{"compound": "MnCr6Ga6", "space_group": "Immm", "method": "WC", "magnetic moment per atom [Bohr magnetons per atom]": 0.32}
{"compound": "CuMnO2", "space_group": "P-1", "system": "[100] axis strained uniaxially by +1%", "method": "mBJ", "magnetic moment per atom [Bohr magnetons per atom]": 0.00}
{"compound": "Fe2ZnSi", "space_group": "P4/mmm", "system": "ε = +4.5% along [001], all other strain components zero", "method": "LDA (VWN)", "magnetic moment per atom [Bohr magnetons per atom]": 0.35}
{"compound": "YNiO2", "space_group": "P4/mmm", "system": "on the lattice of LaNiO2", "method": "r²SCAN+SOC", "remark": "doubtful", "magnetic moment per atom [Bohr magnetons per atom]": 0.23}
{"compound": "TiCuAl", "space_group": "Imma", "method": "DFT-r2SCAN", "magnetic moment per atom [Bohr magnetons per atom]": 0.44}
{"compound": "MnNi5Ag6", "space_group": "Immm", "method": "DFT-r2SCAN", "magnetic moment per atom [Bohr magnetons per atom]": 0.53}
{"compound": "MnNi12Ag3", "space_group": "P4/mmm", "method": "DFT-PBEsol", "magnetic moment per atom [Bohr magnetons per atom]": 0.57}
{"compound": "B2 TiCo", "space_group": "Pm-3m", "method": "DFT-PBEsol", "magnetic moment per atom [Bohr magnetons per atom]": 0.37}
{"compound": "Co3Pt2PdNi2", "space_group": "Pmmm", "system": "[001] axis strained uniaxially by +2.4%", "method": "DFT-r2SCAN", "magnetic moment per atom [Bohr magnetons per atom]": 1.10}
{"compound": "UAgCu4", "space_group": "F-43m", "method": "DFT-HSE06", "remark": "not the ground state", "magnetic moment per atom [Bohr magnetons per atom]": 0.39}
{"compound": "Hf2VAl", "space_group": "P4/mmm", "method": "DFT (LDA)", "magnetic moment per atom [Bohr magnetons per atom]": 0.11}
{"compound": "TaCo2Pd", "space_group": "Pmmn", "method": "DFT-PBEsol", "magnetic moment per atom [Bohr magnetons per atom]": 0.20}
{"compound": "Ni2Co7", "space_group": "Immm", "system": "on the lattice of Ni2Cu7", "method": "DFT-r2SCAN", "magnetic moment per atom [Bohr magnetons per atom]": 1.61}
{"compound": "Na2AlNiO4", "space_group": "P2/m", "system": "at 2 gigapascals", "method": "MGGAC", "remark": "not the ground state", "magnetic moment per atom [Bohr magnetons per atom]": 0.00}
{"compound": "Th2FeSnN2As2", "space_group": "P-4m2", "method": "BEEF-vdW", "magnetic moment per atom [Bohr magnetons per atom]": 0.25}
{"compound": "Ni3Ag5", "space_group": "Cmmm", "system": "spins ferromagnetic", "method": "WC", "remark": "doubtful", "magnetic moment per atom [Bohr magnetons per atom]": 0.08}
{"compound": "CoCu7", "space_group": "P2/m", "system": "keeping the AgCu7 lattice", "method": "DFT-r2SCAN", "magnetic moment per atom [Bohr magnetons per atom]": 0.23}
{"compound": "Fe2Pt5Zn", "space_group": "I4/mmm", "system": "ferromagnetic", "method": "HSE12", "magnetic moment per atom [Bohr magnetons per atom]": 1.09}
{"compound": "Co3Pt5", "space_group": "P4/mmm", "method": "DFT-PBEsol", "magnetic moment per atom [Bohr magnetons per atom]": 0.94}
{"compound": "FeCo4Si", "space_group": "C2/m", "system": "on the lattice of FeCo4Ga", "method": "DFT-r2SCAN", "magnetic moment per atom [Bohr magnetons per atom]": 1.49}
{"compound": "tetrataenite (NiFe)", "method": "rev-vdW-DF2+SOC", "magnetic moment per atom [Bohr magnetons per atom]": 1.55, "lab value": "Fe0.5Ni0.5 (alloy, Fm-3m): saturation moment per atom = 1.69 μB (experimental value quoted from Swartzendruber et al.)"}
{"compound": "manganese dioxide", "space_group": "Pnnm", "system": "biaxially strained by +1.5% in the (001) plane", "method": "DFT (LDA)", "magnetic moment per atom [Bohr magnetons per atom]": 0.00}
{"compound": "Ru2Co3Pd2", "space_group": "C2/m", "method": "DFT-PBEsol", "magnetic moment per atom [Bohr magnetons per atom]": 0.70}
{"compound": "AmI2", "space_group": "P21/c", "method": "DFT-HSE06", "magnetic moment per atom [Bohr magnetons per atom]": 2.33}
{"compound": "BaMoSe3", "space_group": "P63/mmc", "method": "AM05", "magnetic moment per atom [Bohr magnetons per atom]": 0.26}
{"compound": "stannite CuMn2InSe4", "system": "[110] axis strained uniaxially by -1%", "method": "DFT-PBEsol", "magnetic moment per atom [Bohr magnetons per atom]": 0.00}
{"compound": "Fe4NiGa2", "space_group": "R-3m", "system": "-1.5% biaxial strain in the (0001) plane", "method": "DFT-r2SCAN", "magnetic moment per atom [Bohr magnetons per atom]": 1.41}
{"compound": "CeIrSn3", "space_group": "I4mm", "system": "keeping the CeIrGe3 lattice", "method": "DFT-HSE06", "magnetic moment per atom [Bohr magnetons per atom]": 0.20}
{"compound": "CrCo2Ir2ZnGa2", "space_group": "P4mm", "method": "HISS", "magnetic moment per atom [Bohr magnetons per atom]": 0.98}
{"compound": "MnFe3B4", "space_group": "Pmm2", "method": "mBEEF", "magnetic moment per atom [Bohr magnetons per atom]": 0.91}
{"compound": "ScFeAl2", "space_group": "Cmcm", "system": "AFM stacking of FM (001) layers", "method": "optPBE-vdW", "magnetic moment per atom [Bohr magnetons per atom]": 0.00}
{"compound": "MnOsSi2", "space_group": "P21", "system": "at 6 GPa", "method": "DFT-r2SCAN", "magnetic moment per atom [Bohr magnetons per atom]": 0.51}